First-principles data

Task: estimate the HISS+SOC result for BaIS6Tl (P-6m2, #187) (remark: doubtful).
Answer: density of states within about 0.2 eV of the Fermi level 0.261 states/eV per atom

Q: What does MS2 give for antiperovskite AlCLa3?
A: The density of states within about 0.2 eV of the Fermi level is 0.697 states/eV per atom.

Q: What does hybrid DFT (HSE06) give for Au3V (P4/mmm, #123) (on the lattice of NbAu3)?
A: The density of states within about 0.2 eV of the Fermi level is 0.661 states/eV per atom and the mean Fermi velocity is 4.680 10⁵ m/s.

In the lab, unstrained Al (Fm-3m) shows a product of resistivity and mean free path of 7.6 10⁻¹⁶ Ω m² (single crystal, by Fuchs' model, residual resistivity against thickness). In the lab, unstrained Al (fcc, Fm-3m) shows a plasma energy of 14.75 eV (optical).
Task: estimate the DFT (r2SCAN) result for aluminium (Fm-3m, #225) (+1.12% shear strain between [001] and [110]).
Answer: density of states within about 0.2 eV of the Fermi level 0.350 states/eV per atom, mean Fermi velocity 15.38 10⁵ m/s, Drude plasma energy (mean over directions) 12.37 eV, resistivity times mean free path, ρλ (mean over directions) 5.326 10⁻¹⁶ Ω m², energy relative to the unstrained cell 0.487 meV/atom and shear stress 0.603 GPa

Q: What does DFT (r2SCAN) give for Y2Mn2FeCoGe4 (C222)?
A: The density of states within about 0.2 eV of the Fermi level is 0.472 states/eV per atom, the spin polarisation near the Fermi level is -18.77 % and the largest spin moment on one atom is 3.557 μB.

Q: What does OFR2 give for LiAg3 (Pm-3m) (remark: doubtful)?
A: The density of states within about 0.2 eV of the Fermi level is 0.332 states/eV per atom and the mean Fermi velocity is 9.495 10⁵ m/s.

Task: estimate the mBEEF result for Hf3Pd2Ti (P4mm, #99).
Answer: density of states within about 0.2 eV of the Fermi level 0.625 states/eV per atom

Q: What does DFT (r2SCAN) give for Au2Sc3Zn (P4/mmm, #123)?
A: The density of states within about 0.2 eV of the Fermi level is 0.642 states/eV per atom, the shear modulus (Hill average) is 44.31 GPa, the Young's modulus (Hill average) is 116.1 GPa, the elastic constant C11 is 142.2 GPa, the elastic constant C12 is 84.32 GPa and the elastic constant C13 is 84.13 GPa.

Task: estimate the hybrid DFT (HSE06) result for Ga3PSb2 (P3m1).
Answer: density of states within about 0.2 eV of the Fermi level 0.016 states/eV per atom

Q: What does OFR2 give for tetragonal germanium monophosphide (I4mm, #107)?
A: The density of states within about 0.2 eV of the Fermi level is 0.202 states/eV per atom and the mean Fermi velocity is 14.93 10⁵ m/s.

Task: estimate the DFT (LDA) result for Ba2GaAl (R3m) (+4.5% biaxial strain in the (0001) plane).
Answer: density of states within about 0.2 eV of the Fermi level 0.852 states/eV per atom, energy relative to the unstrained cell 30.58 meV/atom and mean in-plane stress, positive in tension 2.573 GPa

Task: estimate the DFT (LDA) result for AgCuHfPt (I-4m2, #119) (on the lattice of HfPtPdCu).
Answer: density of states within about 0.2 eV of the Fermi level 0.464 states/eV per atom and mean Fermi velocity 3.098 10⁵ m/s

Q: What does MS1 give for PdAuPtSn2 (P3m1)?
A: The density of states within about 0.2 eV of the Fermi level is 0.347 states/eV per atom.

Q: What does hybrid DFT (HSE06) give for Al3Rh2Ru (P4/mmm, #123)?
A: The density of states within about 0.2 eV of the Fermi level is 0.175 states/eV per atom, the shear modulus (Hill average) is 128.3 GPa, the Young's modulus (Hill average) is 322.3 GPa, the elastic constant C11 is 401.1 GPa, the elastic constant C12 is 125.9 GPa and the elastic constant C13 is 128.2 GPa.

Task: estimate the mBEEF result for Mo3Nb2Ti (Cmmm, #65).
Answer: density of states within about 0.2 eV of the Fermi level 0.865 states/eV per atom

Task: estimate the HISS result for lanthanum trialuminide (Pm-3m, #221) (remark: doubtful).
Answer: density of states within about 0.2 eV of the Fermi level 0.339 states/eV per atom and mean Fermi velocity 7.959 10⁵ m/s

Q: What does DFT-PBEsol give for Cu3Au-type Pt3Zr?
A: The density of states within about 0.2 eV of the Fermi level is 0.151 states/eV per atom and the mean Fermi velocity is 3.950 10⁵ m/s.

Task: estimate the hybrid DFT (HSE06) result for AlBNP (Pmm2, #25) (+2.4% uniaxial strain along [001], other dimensions held).
Answer: density of states within about 0.2 eV of the Fermi level 0.152 states/eV per atom and mean Fermi velocity 9.080 10⁵ m/s

Q: What does hybrid DFT (HSE06) give for CoCu3Ti4 (P4mm, #99)?
A: The density of states within about 0.2 eV of the Fermi level is 0.489 states/eV per atom.

Task: estimate the WC result for MgLaNiSi2 (I-4m2) (on the lattice of MgLaPdSi2).
Answer: density of states within about 0.2 eV of the Fermi level 0.312 states/eV per atom

Task: estimate the hybrid DFT (HSE06) result for AgP2PdSr2 (P-6m2, #187).
Answer: density of states within about 0.2 eV of the Fermi level 0.167 states/eV per atom

Task: estimate the DFT (r2SCAN) result for Au4BaInZn (I-4m2, #119).
Answer: density of states within about 0.2 eV of the Fermi level 0.344 states/eV per atom

Q: What does DFT (LDA) give for FePt4 (I4/m, #87)?
A: The density of states within about 0.2 eV of the Fermi level is 1.383 states/eV per atom, the spin polarisation near the Fermi level is -11.61 % and the largest spin moment on one atom is 2.959 μB.

Q: What does DFT-PBEsol give for NbPdS2 (P-6m2, #187)?
A: The density of states within about 0.2 eV of the Fermi level is 0.479 states/eV per atom, the mean Fermi velocity is 3.673 10⁵ m/s, the shear modulus (Hill average) is 50.94 GPa, the Young's modulus (Hill average) is 134.6 GPa, the elastic constant C11 is 172.7 GPa and the elastic constant C12 is 56.13 GPa.